Simulation summary

compound	space group	method	result	lab value
AuLiO₂	C2/m	PBEsol	volume per atom 11.2 Å³/atom	-
F₄MnNa	C2/c	r2SCAN+U+rVV10	calculated Eg^dir 3.03 eV	-
TlBi3O4Br4	Amm2	DD-r2SCANH with spin-orbit coupling	calculated energy band gap 2.13 eV	-
Be₂CoRu	Fm-3m	r²SCAN	volume per atom 9.9 Å³/atom	-
Br₃CaRb	Pnma	r²SCAN	ε_elec from r2SCAN 2.86	-
I₃Rb	Pnma	r2SCAN+rVV10	bulk modulus K 12 GPa	-
Hf₅Pd₁₄	P4/m	r²SCAN	volume per atom 16.3 Å³/atom	-
Bh CoPt	P-6m2	r²SCAN	enthalpy of formation -0.05 eV per atom	CoPt (P4/mmm): formation enthalpy -25 kJ/mol (thermochemical compilation)